DFT results

Pb3BiV3O12 (space group Cc) was studied in HSEsol, where its formation energy from the elements equals -2.0 eV per atom.
HgCl2 (space group Pnma) was studied in HSE06, where its a equals 13.311 Å, its b equals 6.393 Å and its lattice parameter c equals 4.505 Å. As measured, it has a = 12.735, b = 5.963, c = 4.325 Å (diffraction, on the paper's own axes).
Within r2SCANh, TbScO3 (space group Pnma) (on the r2SCAN structure) (remark: 4f levels left out) is found to have a computed minimum direct band gap of 6.03 eV. When TbScO3 (Pnma) is measured, the band gap is 5.61 eV (film, ellipsometry).
Within RPBE, rock salt LaTe (space group Fm-3m) is found to have a formation energy from the elements of -1.6 eV per atom. As measured, LaTe (Fm-3m) has a formation enthalpy of -279.2 kJ/mol (298 K, Knudsen effusion mass spectrometry).
Within r2SCAN+D3, wolframite-type InNbO4 is found to have an a of 4.849 Å, a b of 5.777 Å, a lattice parameter c of 5.141 Å and a lattice angle β of 91.01 °. Experimentally, it has a = 4.836, b = 5.771, c = 5.144 Å (powder X-ray diffraction, on the paper's own axes).
Within B3LYP, cubic BaSnO3 (space group Pm-3m) is found to have a formation energy from the elements of -2.3 eV per atom.
BiSbTeSe2 (space group R3m) was studied in r2SCAN+rVV10, corrected for spin-orbit coupling, where its formation energy from the elements equals -0.3 eV per atom.
Within G₀W₀@r2SCAN, plus r2SCAN's shift by spin-orbit coupling, orthorhombic SrHfO3 (space group Pnma) (structure relaxed at the r²SCAN level) is found to have a computed minimum direct band gap of 6.47 eV. Experiment gives SrHfO3 (Pnma) a band gap of 6.1 eV (film, spectroscopic ellipsometry).
Within MS2, rock salt TiN (space group Fm-3m) is found to have a bulk modulus K of 301 GPa. Experimentally, it has a bulk modulus of 325 GPa (cubic).
Ni2MnIn (space group Fm-3m) was studied in PBE+D3, where its volume equals 13 A^3/atom. In experiments on it, the volume is 14.01 Å³/atom (diffraction).
Within PBE, spinel Co3S4 is found to have a formation energy from the elements of -0.4 eV per atom. Measurements on it find a formation enthalpy of -347.5 kJ/mol (linnaeite, 298 K).
Within r2SCAN+D4, ZrSe3 (space group P21/m) is found to have an a of 5.451 Å, a b of 3.768 Å, a lattice parameter c of 9.570 Å and a lattice angle β of 97.51 °. Measurements on it find a = 5.411, b = 3.749, c = 9.44 Å (on the paper's own axes).